Within EAM (force field), cubic FeCo [No. 221] (P = 6 GPa) is found to have a cell volume per atom of 11 Å³ per atom. As measured, FeCo (Pm-3m) at ambient pressure has a volume of 11.66 Å³/atom (diffraction).
cubic MoNiBa₂Se₆ [No. 225] was studied in revTPSS, where its DOS near E_F (about ±0.2 eV) equals 0.746 states/eV per atom, its DOS spin polarization near E_F equals 20.91 % and its largest single-site spin moment (m_max) equals 1.091 μ_B.
orthorhombic CoYSrO₄ [No. 65] (Amm2 ordering, 67% unlike pairs) was studied in PBEsol, where its largest single-site spin moment (m_max) equals 0.223 μ_B and its relative energy E_rel (reference: I4mm ordering) equals 16.86 meV per atom.
Within PBEsol, Ca2ZrSnO6 [I4/m] (remark: doubtful) is found to have a hole effective mass m_h* harmonically averaged over directions of 1.441 mₑ.